Computed values

With r2SCAN-L, we obtain for Ag4Se3S [Pm] a near-Fermi-level density of states (DOS, window half-width ≈ 0.4 eV) of 0.411 states/eV per atom.

Calculations on ZrPt₂Ni [No. 123] with AM05 yield a near-Fermi-level density of states (DOS, window half-width ≈ 0.4 eV) of 0.388 states/eV per atom.

Calculations on La₃Y₃Bi₃Te₂Se [No. 8] with DFT-r2SCAN yield a near-Fermi-level density of states (DOS, window half-width ≈ 0.4 eV) of 0.469 states/eV per atom, a frequency of the highest optical mode at Γ in the computed cell of 155.7 cm^-1 and a formation energy referenced to the R3m phases of LaYBiTe and LaYBiSe of 7.329 meV/atom.

With rev-vdW-DF2, we obtain for ordered LuTa₀.₅Nb₀.₅Se₄ [No. 5] a near-Fermi-level density of states (DOS, window half-width ≈ 0.4 eV) of 0.138 states/eV per atom.

Calculations on Ga₄Bi₃Sb [No. 215] with DFT-HSE06 yield a near-Fermi-level density of states (DOS, window half-width ≈ 0.4 eV) of 0.040 states/eV per atom, a frequency of the highest optical mode at Γ in the computed cell of 201.5 cm^-1 and a formation energy referenced to the F4̄3m phases of GaSb and GaBi of 5.109 meV/atom.

Calculations on SrZnNiSi₂N [No. 22] with DFT (LDA) yield a near-Fermi-level density of states (DOS, window half-width ≈ 0.4 eV) of 0.333 states/eV per atom.

With optPBE-vdW, we obtain for CrTiAs₂ [No. 164] a near-Fermi-level density of states (DOS, window half-width ≈ 0.4 eV) of 0.648 states/eV per atom and a max. atomic spin moment ms of 2.591 μ_B.

Calculations on ZrNbTiN3 [P-3m1] with DFT-r2SCAN yield a near-Fermi-level density of states (DOS, window half-width ≈ 0.4 eV) of 0.300 states/eV per atom.

With DFT (LDA), we obtain for ordered NbSi₀.₇₅Ge₀.₂₅Se [No. 121] a near-Fermi-level density of states (DOS, window half-width ≈ 0.4 eV) of 0.459 states/eV per atom.

With r2SCAN+rVV10, we obtain for ordered VMoS₀.₅Se₃.₅ [No. 156] a near-Fermi-level density of states (DOS, window half-width ≈ 0.4 eV) of 0.144 states/eV per atom, a spin polarization near the Fermi level of -27.70 % and a max. atomic spin moment ms of 1.086 μ_B.

Calculations on Ti₃MgN₂ [No. 194] with HISS yield a near-Fermi-level density of states (DOS, window half-width ≈ 0.4 eV) of 0.324 states/eV per atom.

With DFT-PBEsol, we obtain for Mg2Pd2Al [C2/m] a near-Fermi-level density of states (DOS, window half-width ≈ 0.4 eV) of 0.356 states/eV per atom.

With HISS, we obtain for La₂Ni₈PtSi [No. 71] a near-Fermi-level density of states (DOS, window half-width ≈ 0.4 eV) of 0.366 states/eV per atom.

Calculations on Hf₂Ti₃MoN₆ [No. 164] with WC yield a near-Fermi-level density of states (DOS, window half-width ≈ 0.4 eV) of 0.490 states/eV per atom.

With r2SCAN+D3(BJ), we obtain for ordered HfS₀.₅Se₀.₅Te [No. 156] a near-Fermi-level density of states (DOS, window half-width ≈ 0.4 eV) of 0.212 states/eV per atom.

With rVV10, we obtain for TiW2MoS2Se6 [Pmm2] a near-Fermi-level density of states (DOS, window half-width ≈ 0.4 eV) of 0.401 states/eV per atom, a modulus of rigidity (Hill average) of 29.35 GPa, a polycrystalline Young's modulus (Hill) of 73.77 GPa, a frequency of the highest optical mode at Γ in the computed cell of 365.6 cm^-1, a formation energy referenced to the Pmm2 phases of W₃MoS₂Se₆ and Ti₃MoS₂Se₆ of 15.78 meV/atom and a Voigt-Reuss-Hill Poisson ratio ν_VRH of 0.257.

With GAM, we obtain for Sn4PbGeSi2 [I-4] a near-Fermi-level density of states (DOS, window half-width ≈ 0.4 eV) of 0.100 states/eV per atom.

Calculations on FeRh₃Ga₂ [No. 123] with DFT-HSE06 yield a near-Fermi-level density of states (DOS, window half-width ≈ 0.4 eV) of 0.277 states/eV per atom, a spin polarization near the Fermi level of -28.48 % and a max. atomic spin moment ms of 3.719 μ_B.

With HSE12s, we obtain for LuScZnIn [No. 139] a near-Fermi-level density of states (DOS, window half-width ≈ 0.4 eV) of 0.507 states/eV per atom and a formation energy referenced to the P4/mmm phases of Sc₂ZnIn and Lu₂ZnIn of 9.429 meV/atom.

With LAK, we obtain for Mg₂AgPtSb₂ [No. 115] a near-Fermi-level density of states (DOS, window half-width ≈ 0.4 eV) of 0.249 states/eV per atom and a formation energy referenced to the F4̄3m phases of MgPtSb and MgAgSb of -6.349 meV/atom.

Calculations on AlB2-type HfB₂ with DFT-PBEsol yield a near-Fermi-level density of states (DOS, window half-width ≈ 0.4 eV) of 0.094 states/eV per atom, a direction-averaged Drude plasma frequency of 4.692 eV, an unscreened plasma energy in the basal plane of 4.784 eV, a bare c-axis plasma frequency ωp,c of 4.502 eV, a ρ0λ averaged over transport directions of 22.01 10⁻¹⁶ Ω m² and a basal-plane ρλ of 21.15 10⁻¹⁶ Ω m².

Calculations on CrRh4CuGa2 [P4/mmm] (at 10 GPa) with DFT-r2SCAN yield a near-Fermi-level density of states (DOS, window half-width ≈ 0.4 eV) of 0.458 states/eV per atom, a frequency of the highest optical mode at Γ in the computed cell of 298.9 cm^-1 and a max. atomic spin moment ms of 2.599 μ_B.

With HSEsol+SOC, we obtain for PtPdSi [No. 129] a near-Fermi-level density of states (DOS, window half-width ≈ 0.4 eV) of 0.097 states/eV per atom.

With BEEF-vdW, we obtain for rock-salt CrN [No. 225] a near-Fermi-level density of states (DOS, window half-width ≈ 0.4 eV) of 0.790 states/eV per atom, a spin polarization near the Fermi level of 70.59 %, a frequency of the highest optical mode at Γ in the computed cell of 452.9 cm^-1 and a max. atomic spin moment ms of 2.645 μ_B. When it is measured, the ordered moment is 2.4 μB (for Cr, in the orthorhombic phase below the Néel point, by neutron diffraction).

With r2SCAN+SOC, we obtain for ordered Sn₀.₄Si₀.₄Ge₀.₂ [No. 160] a near-Fermi-level density of states (DOS, window half-width ≈ 0.4 eV) of 0.045 states/eV per atom and a formation energy referenced to the R3m phases of Sn₂Si₃ and Sn₂Ge₃ of 10.05 meV/atom.

With DFT-HSE06, we obtain for L10 ZnPt [P4/mmm] a near-Fermi-level density of states (DOS, window half-width ≈ 0.4 eV) of 0.169 states/eV per atom and a frequency of the highest optical mode at Γ in the computed cell of 214.6 cm^-1.

With revTPSS, we obtain for Cu₂GeSe₃ [No. 157] a near-Fermi-level density of states (DOS, window half-width ≈ 0.4 eV) of 0.453 states/eV per atom.

Calculations on Ba₄Sr₆PdPt [No. 12] with r2SCAN+SOC yield a near-Fermi-level density of states (DOS, window half-width ≈ 0.4 eV) of 0.965 states/eV per atom.

Calculations on Hf2Zr2Co4ZnCd [C2] with rev-vdW-DF2 yield a near-Fermi-level density of states (DOS, window half-width ≈ 0.4 eV) of 0.890 states/eV per atom.

With HISS, we obtain for Ga₆N₂P₃As [No. 156] ((0001) in-plane biaxial strain of +1%) a near-Fermi-level density of states (DOS, window half-width ≈ 0.4 eV) of 0.021 states/eV per atom, a strain-induced change in total energy of 2.536 meV/atom and a ⟨σ∥⟩ (tension positive) of 2.314 GPa.

Calculations on Ti₂WPd [No. 71] with r2SCAN+rVV10 yield a near-Fermi-level density of states (DOS, window half-width ≈ 0.4 eV) of 0.506 states/eV per atom.

With LAK, we obtain for YMnFeGe₂ [No. 119] a near-Fermi-level density of states (DOS, window half-width ≈ 0.4 eV) of 0.531 states/eV per atom, a spin polarization near the Fermi level of -35.71 % and a max. atomic spin moment ms of 3.580 μ_B.